| compound | symmetry | case | theory | remark | theoretical E_gap [eV] | observed |
|---|---|---|---|---|---|---|
| Ir-Co compound IrCo | R-3m | -1.5% biaxial strain in the (0001) plane | PW91 | not the ground state | 0.0 | - |
| TlCdCl3 (thallium cadmium chloride) | Pm-3m | - | GW (G₀W₀@LDA) | - | 3.7 | - |
| HgPbSSe | P4/mmm | - | PBEsol | - | 0.0 | - |
| Lu-Fe-Pt compound LuFePt | Imma | - | r2SCAN | - | 0.0 | - |
| Fe-Co-Ni compound Fe2Co3Ni3 | P-4m2 | +1% biaxial strain in the (001) plane | LDA | - | 0.0 | - |
| 1T-HfSe2 | - | -3% biaxial strain in the (0001) plane | LAK | - | 0.3 | unstrained HfSe2 (CdI2 type, P-3m1): band gap 1.13 eV (indirect, optical absorption) |
| WCu2S2Se2 | - | 2D sheet, -1.6% biaxial strain in its plane | HSEsol | doubtful: the step to a band edge, which was taken from another method's bands, may not hold here | 2.2 | - |
| NbWTi2O8 (niobium tungsten titanium oxide) | Imm2 | - | PBE | - | 0.0 | - |
| SnGeSi2O8 | Pm | - | PBE | - | 2.4 | - |
| ordered Cd0.5Zn0.5Se | R3m | - | WC | - | 0.6 | Cd0.5Zn0.5Se (alloy, F-43m): band gap 2.1 eV (experimental value quoted from Adachi's 2009 compilation) |
| SiC | P3m1 | - | HSE06 | - | 2.7 | SiC (6H): band gap 3.02 eV (at low temperature) |
| RbSbP2 | Fd-3m | - | PBE | - | 0.0 | - |
| Ba2SrWO6 (barium strontium tungsten oxide) | R-3 | +1% uniaxial strain along [0001] | HSE06 | - | 4.4 | - |
| ordered Hf0.5Zr0.5 | P-6m2 | - | WC | - | 0.0 | - |
| ordered Ge0.75Si0.25 | P3m1 | +2.4% biaxial strain in the (0001) plane | rev-vdW-DF2 | - | 0.0 | - |
| gamma-Sn2Bi2O7 | - | at 4.5 GPa | SCAN | - | 3.0 | Sn2Bi2O7 (phase not stated) at ambient pressure: optical gap 2.79 eV (powder, direct-transition Tauc plot, UV-vis diffuse reflectance) |
| InGaAl2N4 (indium gallium aluminum nitride) | Pm | - | SCAN | - | 2.0 | - |
| ordered Sc0.5Ga0.5N | R-3m | -0.5% biaxial strain in the (0001) plane | HSE06 | - | 2.7 | - |
| LiNO3 | R3m | - | r2SCAN+D3(BJ) | - | 2.9 | - |
| ordered Sn0.5Ge0.5O | Cm | - | optB88-vdW+U | - | 1.5 | - |
| ordered InP0.5Sb0.5 | P3m1 | +1.5% uniaxial strain along [0001] | B3LYP | doubtful: the k-mesh, or the interpolation on it, may be too coarse | 0.5 | - |
| ordered Cd0.25Zn0.75O | P1 | - | PBEsol | - | 0.3 | Cd0.25Zn0.75O (alloy, P63mc): band gap 2.46 eV (film, near-band-edge luminescence) |
| GeSiCSn | Cm | -3% biaxial strain in the (001) plane | PBE | - | 0.0 | - |
| V3Mn3Ga2N2 (vanadium manganese gallium nitride) | P-4m2 | -1.5% biaxial strain in the (110) plane, other dimensions held | PBE | - | 0.0 | - |